RbCsGaF₅ [Pmmm, orthorhombic] | DFT-PBEsol | shear modulus (Hill average) 13.63 GPa | Young's modulus (Hill average) 34.58 GPa | Poisson's ratio (Hill average) 0.268 | longitudinal speed of sound in a polycrystal 3.283 km/s | transverse speed of sound in a polycrystal 1.847 km/s
Ti₃CuN [P6₃/mmc, hexagonal] | PET-OMat-S (machine-learned potential) | shear modulus (Hill average) 48.43 GPa | Young's modulus (Hill average) 130.9 GPa | elastic constant C11 256.9 GPa | elastic constant C12 104.0 GPa | elastic constant C13 85.23 GPa | elastic constant C33 258.2 GPa
PbO [Pnma, orthorhombic], at 2 GPa | DFT (LDA) | volume 16.8 Å³/atom; vs experiment: PbO (P4/nmm) at ambient pressure: volume 19.64 Å³/atom (diffraction)
La₂Rh₂Au [P2/m, monoclinic] | DFT-r2SCAN | calculated band gap 0.00 eV
Sn₃GeSe₈ [C2, monoclinic] | WC | volume 30.1 Å³/atom
Ga₂Se₂Te [I4₁md, tetragonal], +1% uniaxial strain along [001], other dimensions held | DFT-r2SCAN (remark: without LO-TO splitting) | highest zone-center phonon frequency 284 cm-1
ScCuSi [P-62m, hexagonal], on the lattice of ScRuSi | DFT (LDA) | density of states within about 0.2 eV of the Fermi level 0.626 states/eV per atom
V₂Pt₂S₆TeSe [Cm, monoclinic] | DFT (LDA) | density of states within about 0.4 eV of the Fermi level 0.500 states/eV per atom | spin polarisation near the Fermi level 40.36 % | largest spin moment on one atom 1.008 μB
TaW₂Mo₂ [I4/mmm, tetragonal] | MACE-MPA-0 (machine-learned potential) (remark: without LO-TO splitting) | highest zone-center phonon frequency 221 cm-1
CaGa₂Si₂ [P6₃/mmc, hexagonal] | DFT-PBEsol | bulk modulus 60 GPa
Rb3KH4 [Pm-3m] | DFT-PBEsol | mean electronic relative permittivity 2.932 | long-wavelength refractive index (mean over directions) 1.712 | birefringence (extraordinary less ordinary index) 0.000
ZnCu [P-6m2, hexagonal] | SCAN | density of states within about 0.2 eV of the Fermi level 0.284 states/eV per atom | mean Fermi velocity 10.63 10⁵ m/s
YCuSi [P-62m, hexagonal] | PET-OMat-S (machine-learned potential) (remark: without LO-TO splitting) | highest zone-center phonon frequency 330 cm-1
VMo [Cmm2, orthorhombic] | DFT-PBEsol | phonon-limited resistivity at 300 K 8.7 μΩ cm
anti-CdCl2-type Y₂C | HISS | density of states within about 0.2 eV of the Fermi level 0.407 states/eV per atom | mean Fermi velocity 2.033 10⁵ m/s
NaH₃N₃C₃O₃Cl [R3m, rhombohedral], -0.75% biaxial strain in the (0001) plane | DFT-PBEsol | static dielectric constant 4.2
NaGaIn₂Cl₆ [R-3, rhombohedral] | PET-MAD-S 1.6 (machine-learned potential) | shear modulus (Hill average) 5.83 GPa | Young's modulus (Hill average) 15.98 GPa | Poisson's ratio (Hill average) 0.370 | longitudinal speed of sound in a polycrystal 2.878 km/s | transverse speed of sound in a polycrystal 1.308 km/s | elastic Debye temperature 148.1 K
PdNi₂AgIn₂ [Cmmm, orthorhombic] | AM05 | volume 17.5 Å³/atom
Mg₂CdZnO₄ [Cm, monoclinic] | r2SCAN+D3(BJ)-ATM (remark: without LO-TO splitting) | highest zone-center phonon frequency 578 cm-1
MgLa2GeO6 [R-3] | DFT-HSE06 (remark: without LO-TO splitting) | highest zone-center phonon frequency 734 cm-1
Sn₄TiS₄Se₆ [P3m1, trigonal], +1.5% biaxial strain in the (0001) plane | DFT (LDA) | energy relative to the unstrained cell 3.979 meV/atom | mean in-plane stress, positive in tension 1.802 GPa
Ga₄AlSb₄As [Imm2, orthorhombic] | r2SCAN+SOC | volume 27.7 Å³/atom
MgZn₄SSe₄ [R3m, rhombohedral] | DFT-r2SCAN | calculated smallest direct gap 2.027 eV
In₂GaBSb₂As₂ [Pmm2, orthorhombic] | HISS | volume 25.3 Å³/atom